Simulation summary

Pt₆CoSi₇ in P4/mmm by MACE-MPA-0 (machine-learned potential) (remark: doubtful: it relaxed to a cell whose proportions differ from the given one's by over 8%) => volume 13.7 Å³/atom
Y₂O in I4₁/amd by r²SCAN => volume 20.2 Å³/atom
MgPt₅Al₂ in I4/mmm by EAM (force field) (remark: doubtful: it relaxed to a cell whose proportions differ from the given one's by over 8%) => volume 15.3 Å³/atom
Mg6SnSiNF in F-43m, -1.6% uniaxial strain along [111] by PET-MAD-S 1.6 (machine-learned potential) => volume 16.1 Å³/atom
Ti2InAl in P4/mmm, +0.8% biaxial strain in the (100) plane by r2SCAN+SOC => volume 17.7 Å³/atom
CaCoGe in P4/nmm, under 9 GPa pressure by r²SCAN => volume 16.8 Å³/atom
KScSSe in R3m by SevenNet-l3i5 (machine-learned potential) => volume 24.7 Å³/atom
Fe₇Co₂Al₃ in Cm by GGA-PBEsol => volume 11.3 Å³/atom
C26H8F4N4S2 in P21/c, at 0.5 GPa by r2SCAN+D3(BJ) => volume 11.1 Å³/atom; vs experimental value: C26H8F4N4S2 (P21/c) at ambient pressure: volume 12.05 Å³/atom (298 K, diffraction)
KNdO2 in R-3m by GGA-PBEsol => volume 16.9 Å³/atom
Cd₃Zn₂STe₄ in Cm, under 1 GPa pressure by HSE => volume 29.9 Å³/atom
La₅Ga₄ in C2/m by GGA-PBEsol => volume 26.7 Å³/atom
Hg3Mg5S7Se in P3m1, +1% biaxial strain in the (0001) plane by GGA-PBEsol => volume 24.3 Å³/atom
PtSe₂ in Pa3̄ by rev-vdW-DF2 => volume 19.9 Å³/atom; vs experimental value: PtSe2 (P-3m1): volume 20.18 Å³/atom (diffraction)
KRb₂Pb₂Cl₈ in P1̄ by r²SCAN => volume 42.0 Å³/atom
In₅AlB₂N₈ in P3m1, under 3 GPa pressure by PET-OMAD-S (machine-learned potential) => volume 12.2 Å³/atom
SiS₂ in Fd3̄m by GGA-PBEsol => volume 38.6 Å³/atom; vs experimental value: SiS2 (I-42d): volume 21.34 Å³/atom (diffraction)
K₂BaSnI₆ in R3 by PET-OMat-S+D3(BJ) (machine-learned potential) => volume 47.5 Å³/atom
ZnGaSnBi₃ in Imm2 by SevenNet-l3i5 (machine-learned potential) => volume 35.2 Å³/atom
FeCo₈ in I4/mmm, under uniaxial strain of -1% in the [110] direction by GGA-PBEsol => volume 10.5 Å³/atom
Rb₂NiCl₅ in I4mm by HSE => volume 30.9 Å³/atom
PtS in Fm3̄m by SOGGA => volume 15.2 Å³/atom; vs experimental value: PtS (P42/mmc): volume 18.36 Å³/atom (diffraction)
VFe5Cu2 in I4/mmm by GGA-PBEsol (remark: doubtful) => volume 11.3 Å³/atom
RbNaRhF6 in P312 by SevenNet-0 (machine-learned potential) => volume 19.0 Å³/atom
SrCaSb4O8 in Cm by rev-vdW-DF2 => volume 17.4 Å³/atom
MgLiP in P4/nmm by r²SCAN => volume 15.9 Å³/atom
COTe in R3m, under 0.5 GPa pressure by r2SCAN+D3(BJ) => volume 25.6 Å³/atom
Hf₄ZrS₆Se₄ in P3m1 by HSE06+D3 => volume 24.0 Å³/atom
MoNb₂AlC₃ in R3m by r²SCAN => volume 11.7 Å³/atom
ScCr4C4 in I4/m, at 6 GPa by GGA-PBEsol => volume 9.7 Å³/atom
Ge3Si2C in Cm, -1% biaxial strain in the (001) plane by GGA-PBEsol => volume 17.3 Å³/atom
Sc₂Al in P6₃/mmc, biaxial ε_∥ = +0.5%, (101̄0) plane by PET-OMAD-S (machine-learned potential) => volume 20.8 Å³/atom